Within PBE+D3(BJ), trigonal Al₄Se₃S (P3m1, trigonal) is found to have a unit-cell edge length a of 3.686 Å and a c of 16.21 Å.
Within PBEsol, Zn substituting for Pt in Pt (Fm-3m) (1 in 27) is found to have a unit-cell edge length a of 3.910 Å, an average distance from the dopant site to its 12 nearest neighbors of 2.737 Å and a volume change per atom of -0.461 %.
Within PBE, tetragonal BaPbNb₂O₆ (P4/mmm, tetragonal) is found to have a unit-cell edge length a of 5.804 Å and a c of 4.099 Å.
Within PBEsol, TaNb3C4 (P-6m2) is found to have a unit-cell edge length a of 3.673 Å and a c of 8.798 Å.
Within PBE, O substituting for N (next to 2 Sc and 4 Zr) in cubic Zr₃ScN₄ (Pm3̄m, cubic) (1 of 16 replaced) is found to have a unit-cell edge length a of 4.576 Å, an average distance from the dopant site to its 6 nearest neighbors of 2.353 Å and a volume change per atom of 0.074 %.
L12 MgAg3 (Pm-3m) was studied in PBEsol, where its unit-cell edge length a equals 4.079 Å, its crystallographic density Dx equals 8.511 g/cm^3, its mean nearest-neighbour (NN) spacing equals 2.884 Å and its minimum nearest-neighbour distance equals 2.884 Å. Measurements on it find a = 4.109 Å (diffraction).
Within PBE, elpasolite cesium sodium yttrium fluoride (Fm3̄m, cubic) is found to have a unit-cell edge length a of 9.190 Å. Experimentally, it has a = 9.075 Å (powder, diffraction).
Within PBEsol, Ge substituting for Si in tetragonal TaSiAs (P4/nmm, tetragonal) (1 of 8 replaced) is found to have a unit-cell edge length a of 3.490 Å, a c of 7.854 Å, an average distance from the dopant site to its 8 nearest neighbors of 2.583 Å and a volume change per atom of 0.585 %.
In2AlSbAs2 (P3m1) was studied in PBEsol, where its unit-cell edge length a equals 4.311 Å and its c equals 10.59 Å.
Within PBEsol, tetragonal Ca₂Al₃As₃ (P4mm, tetragonal) is found to have a unit-cell edge length a of 4.157 Å and a c of 9.250 Å.
Within PBE, Zn substituting for Ga (site 2 of 2) in defect chalcopyrite cadmium gallium sulfide (I4̄, tetragonal) (1 of 10 replaced) is found to have a unit-cell edge length a of 5.642 Å, a c of 10.43 Å, an average distance from the dopant site to its 4 nearest neighbors of 2.348 Å and a volume change per atom of -0.050 %.
Cd substituting for Zn in ZnTe (F-43m) (1 in 16) was studied in PBEsol, where its unit-cell edge length a equals 6.082 Å, its average distance from the dopant site to its 4 nearest neighbors equals 2.769 Å and its volume change per atom equals 1.254 %.
Al substituting for Sb in Pd2InSb (P4/mmm) (25% Al) was studied in PBEsol, where its unit-cell edge length a equals 4.657 Å, its c equals 3.235 Å, its average distance from the dopant site to its 8 nearest neighbors equals 2.620 Å and its volume change per atom equals -3.041 %.
B substituting for C in NbMo2CN2 (P-6m2) (1 in 4) was studied in PBEsol, where its unit-cell edge length a equals 2.901 Å, its c equals 8.460 Å, its average distance from the dopant site to its 6 nearest neighbors equals 2.198 Å and its volume change per atom equals 0.581 %.
Within PBEsol, F substituting for O (site 3 of 5) in SiO2 (C2) (1 in 16) is found to have a unit-cell edge length a of 7.679 Å, a b lattice parameter of 11.91 Å, a c of 5.143 Å, an average distance from the dopant site to its 2 nearest neighbors of 2.085 Å and a volume change per atom of 0.313 %.
orthorhombic Zn₃S₂Se (Imm2, orthorhombic) was studied in PBEsol, where its unit-cell edge length a equals 3.850 Å, its b lattice parameter equals 11.55 Å, its c equals 5.441 Å, its crystallographic density Dx equals 4.655 g/cm^3, its mean nearest-neighbour (NN) spacing equals 2.336 Å and its minimum nearest-neighbour distance equals 2.319 Å.